C10F8 (P21/c): theory against experiment

### Volume
| source | value | notes |
|---|---|---|
| HSE06+D3 | 12.43 Å³/atom | calculated |
| HSE06+D3(BJ) | 12.78 Å³/atom | calculated |
| r2SCAN+D3(BJ)-ATM | 12.11 Å³/atom | calculated |
| DFT (LDA) | 11.1 Å³/atom | calculated |
| vdW-DF3-opt2 | 11.84 Å³/atom | calculated |
| r2SCAN+D4 | 12.01 Å³/atom | calculated |
| PBEsol+D3(BJ) | 11.17 Å³/atom | calculated |
| rVV10 | 11.98 Å³/atom | calculated |
| PET-MAD-S 1.6+D3(BJ) (machine-learned potential) | 12.04 Å³/atom | calculated |
| r2SCAN+D3(BJ) | 12.01 Å³/atom | calculated |
| PET-OMat-S+D3(BJ) (machine-learned potential) | 13.07 Å³/atom | calculated |
| expt. | 11.76 Å³/atom | 100 K, diffraction |